PET-OMat-S (machine-learned potential) predicts that B1 argentous fluoride (remark: without LO-TO splitting) has a top zone-centre optical mode of 165 cm⁻¹. Experimentally, it has a zone-centre TO phonon of 5.1 THz (NaCl structure). GGA-PBEsol predicts that Ti₂Nb₃VN₆ [P3m1, trigonal] (biaxially strained by +1% in the (0001) plane) has an a of 3.035 Å, a cell parameter along the c axis of 14.83 Å, a mass per unit volume of 7.151 g/cc, a mean nearest-neighbour (NN) spacing of 2.130 Å, a distance from vanadium to the closest atom in its first coordination shell of 2.083 Å and a longest V–X distance (X = first-shell neighbor) of 2.088 Å. SevenNet-l3i5 (machine-learned potential) gives cubic barium zirconium oxide (initial space group Amm2) an atomic volume of 15 Å3/atom. In the lab, it shows a volume of 14.73 Å³/atom (diffraction). GW (G0W0 from PBEsol) gives Sr₄SeS₃ [Pm3̄m, cubic] a calculated band gap of 3.7 eV. SCAN gives Cr₂PI [Pmn2₁, orthorhombic] (remark: doubtful: it includes the strain energy of another functional's geometry) an E_form of -0.3 eV/atom. GGA-PBEsol predicts that CaSrHf2O6 [Pmm2] has a conduction-band effective mass of 0.63 m0. GGA-PBEsol predicts that V₂CoNiSi₂ [R3m, rhombohedral] has a total magnetic moment per atom of 0.1 μB/atom. GGA-PBEsol gives InAsNi₂O₆ [R3, rhombohedral] (at the lattice parameters of InSbNi₂O₆) (remark: without LO-TO splitting) a top zone-centre optical mode of 580 cm⁻¹. GGA-PBE predicts that CdZn₃Se₄ [Pmm2, orthorhombic] (biaxially strained by +2.4% in the (100) plane) has a reciprocal of the direction-averaged inverse hole effective mass of 0.187 m0, a strain energy per atom of 8.402 meV/atom and a ⟨σ_∥⟩ (tension positive) of 2.326 GPa. DFT-LDA predicts that SnGe₃ [Cmcm, orthorhombic] has an atomic volume of 25 Å3/atom. SevenNet-0 (machine-learned potential) gives CaNaO₂ [P4/mmm, tetragonal] a Debye temperature (elastic) of 476.5 K. GGA-PBEsol predicts that Pb₂CdSe₃ [P3̄m1, trigonal] has an atomic volume of 26 Å3/atom. GGA-PBEsol gives SrHfO₃ (strontium hafnium oxide) [P4/mbm, tetragonal] ((110)-plane biaxial strain: -4.5%, cell clamped out of plane) a mean nearest-neighbour (NN) spacing of 2.101 Å, a distance from oxygen to the closest atom in its first coordination shell of 1.977 Å and a longest O–X distance (X = first-shell neighbor) of 2.069 Å. PET-MAD-S 1.6 (machine-learned potential) gives Sc3InN4 [P4/mmm] (+1% uniaxial strain along [100]) a lowest zone-center optical phonon frequency (negative if imaginary) of 128.5 cm⁻¹. SevenNet-0 (machine-learned potential) gives La₂AlLuO₆ [Pm, monoclinic] a bulk modulus B_0 of 60 GPa. GGA-PBE gives Mg4CoPt4Sn6 [R3m] a total magnetic moment per atom of 0.0 μB/atom. PET-OMat-S (machine-learned potential) predicts that Fe₅Cu₄Pt [P4/mmm, tetragonal] has a Hill shear modulus of 71.83 GPa, a VRH Young's modulus of 187.3 GPa, an elastic modulus C11 of 290.6 GPa, an elastic modulus C12 of 71.08 GPa, an elastic modulus C13 of 128.6 GPa and an elastic modulus C33 of 200.4 GPa. GGA-PBE predicts that ScGaAl₂N₄ [P4̄2m, tetragonal] has an atomic volume of 12 Å3/atom. PET-OMAD-S (machine-learned potential) gives YGa₂AlN₄ [Pm, monoclinic] (biaxially strained by +1.6% in the (001) plane) an atomic volume of 13 Å3/atom. GGA-PBEsol predicts that enargite-type copper(I) tetrathiophosphate (shear strain of +2.25% between the [100] and [001] directions) (remark: without LO-TO splitting) has a top zone-centre optical mode of 491 cm⁻¹. Measurements on unstrained Cu3PS4 (Pmn21) find a highest zone-centre phonon of 539 cm⁻¹ (298 K, A' mode, IR and Raman). r²SCAN predicts that ScPb2TaO6 [Pmm2] (-2% uniaxial strain along [001]) (remark: doubtful) has a reciprocal of the direction-averaged inverse hole effective mass of 0.587 m0. GGA-PBE predicts that alpha-dirhodium trioxide has a reciprocal of the direction-averaged inverse hole effective mass of 2.233 m0. GGA-PBEsol gives Y₅Sb₃ [P6₃/mcm, hexagonal] an atomic volume of 26 Å3/atom. GGA-PBE gives MAX-phase Ti₂CGe (uniaxial strain ∥ [0001]: -2.25%) (remark: doubtful: it includes the strain energy of another functional's geometry) a strain energy per atom of 10.06 meV/atom. DFT-LDA gives MoNi [P4/mmm, tetragonal] ((001)-plane biaxial strain: +1.6%, cell clamped out of plane) an average DOS within approximately ±0.2 eV of the Fermi level of 1.088 states/eV per atom, a mean Fermi speed of 3.823 10⁵ m/s, a strain energy per atom of 12.04 meV/atom and a ⟨σ_∥⟩ (tension positive) of 9.422 GPa. MS2 predicts that Sn (elemental tin) [Pm3̄m, cubic] (remark: doubtful) has an average DOS within approximately ±0.2 eV of the Fermi level of 0.552 states/eV per atom. r²SCAN gives TiZrCu [I4mm, tetragonal] an atomic volume of 17 Å3/atom. DFT-LDA predicts that zinc-blende magnesium monosulfide (remark: without LO-TO splitting) has a top zone-centre optical mode of 344 cm⁻¹. In experiments on MgS (Fm-3m), the highest zone-centre phonon is 240 cm⁻¹ (infrared spectroscopy). GGA-PBE gives Ir₄GeSi [P6̄m2, hexagonal] an E_form of -0.1 eV/atom. GGA-PBE gives ZnSn₅O₆ [Cm, monoclinic] an atomic volume of 19 Å3/atom. DFT-LDA gives Nb₂SSe₃ [P3m1, trigonal] (remark: doubtful: it includes the strain energy of another functional's geometry) an E_form of -1.0 eV/atom. r²SCAN predicts that NaC₁₂ [P6/mmm, hexagonal] (remark: doubtful: it includes the strain energy of another functional's geometry) has an E_form of -0.1 eV/atom.